DFT results

We ran DFT (PBE) on the (10-10) surface of RhCo (R-3m) (3.8 Å film) and found that its mean NN distance is 2.470 Å, its separation of the film's two opposite outermost atomic planes is 2.797 Å and its minimum interatomic distance is 2.369 Å.

When W4Cr (#166) is calculated with DFT (PBE), the V/N is 15.4 Å3/atom.

We ran DFT (PBE) on the (10-11) surface of A-type Lu2O3 (P-3m1) (10.9 Å film) and found that its mean NN distance is 2.098 Å, its separation of the film's two opposite outermost atomic planes is 10.13 Å and its minimum interatomic distance is 2.004 Å.

We ran DFT (PBE) on a freestanding sheet of ordered W0.5Mo0.5S2 (#59) (1L) (remark: doubtful) and found that its hole conductivity effective mass (directional harmonic mean) is 0.486 m_e.

We ran SCAN on the (110) facet of rock-salt YN (d_slab = 5.1 Å) (remark: doubtful: it includes the strain energy of another functional's geometry) and found that its γ_surf is 2.79 J/m^2.

When a neutral Sb vacancy in BiSbTe3 (R3m) (35-atom cell) is calculated with PBE+D3(BJ), the theoretical largest eigenvalue gap in the neighborhood of the Fermi level is 0.368 eV and the theoretical E_gap (HOMO-LUMO) is 0.000 eV.

When the (11-20) surface of AgCrS2 (R3m) (7.1 Å film) is calculated with DFT (PBE), the mean NN distance is 2.342 Å, the separation of the film's two opposite outermost atomic planes is 5.536 Å and the minimum interatomic distance is 2.286 Å.

We ran RPBE on a slab model of the (100) surface of SrAl4 (≈9 Å thick, Sr → La substitution at the outermost Sr sites) and found that its electron work function is 3.85 eV.

We ran DFT (PBE) on the (0001) facet of alpha-quartz GeO2 (#154) (d_slab = 5.7 Å) and found that its CBM depth below vacuum is 5.99 eV.

When a neutral Al vacancy (site 2 of 2) in D022 TiAl3 (I4/mmm) (36-atom cell, Al-rich) is calculated with DFT (r2SCAN), the E_f is 2.78 eV.

We ran DFT (PBE) on Ta3Se3S (#8) and found that its V/N is 19.2 Å3/atom.

When the (100) facet of HfO2 (#29) (d_slab = 7.8 Å) is calculated with HSE06@PBE, the theoretical band gap is 5.93 eV. Experiment gives bulk HfO2 (monoclinic, P21/c) a band gap of 5.7 eV.

We ran DFT (PBE) on neutral V_In (site 2 of 2) in Sc4In3N7 (#12) (28-atom cell, μi = μi(pure element)) (remark: doubtful) and found that its E_f is 4.27 eV.

We ran MACE-MPA-0 (machine-learned potential) on ordered InAs0.5Sb0.5 (#31) and found that its V/N is 32.8 Å3/atom.

We ran MEAM (force field) on Fe3Ni (Fm-3m) and found that its B0 is 173 GPa.

When the (110) facet of L10 CoNi (d_slab = 8.6 Å) is calculated with DFT (PBEsol), the γ_surf is 2.80 J/m^2.

We ran DFT (PBEsol) on V3Cr3Si2 (#155) and found that its mean density of states in a window of roughly ±0.4 eV centred on EF is 0.593 states/eV per atom and its excess enthalpy over a mechanical mixture of Pm-3n V3Si and Pm-3n Cr3Si is -58.56 meV atom⁻¹.

We ran PET-OMAD-S (machine-learned potential) on FeB-type YNi and found that its V/N is 19.4 Å3/atom. Experiment gives it a volume of 20.34 Å³/atom (diffraction).

When Ba2SbVO6 (#6) is calculated with LDA+U, the net spin moment is 0.08 Bohr magnetons per atom.

When the (110) surface of zinc-blende NbN (F-43m) (6.7 Å film) is calculated with DFT (PBE), the mean NN distance is 1.997 Å, the separation of the film's two opposite outermost atomic planes is 5.283 Å and the minimum interatomic distance is 1.944 Å.

When Mn_In in Hf3InN4 (#221) (sublattice concentration 1/4) is calculated with DFT (PBEsol), the mean density of states in a window of roughly ±0.4 eV centred on EF is 0.244 states/eV per atom, the near-EF spin polarization is -15.24 %, the total spin magnetic moment of the cell is 4.218 μB and the maximum site-projected spin moment is 3.529 μB.

We ran hybrid DFT (HSE06) on the (100) facet of ordered Mg0.2Cd0.8S0.8Te0.2 (#119) (d_slab = 8.6 Å) and found that its IP is 5.77 eV.

When the (100) facet of ordered Ge0.75Si0.25 (#115) (9.9 Å layer with hydrogen surface passivation) is calculated with HSE03, the theoretical direct band gap is 1.500 eV.

When a neutral H interstitial in HfSn2GeO8 (Cmm2) (24-atom cell, from the pure elements) is calculated with DFT-LDA (remark: doubtful: it includes the strain energy of another functional's geometry), the E_f is 0.28 eV.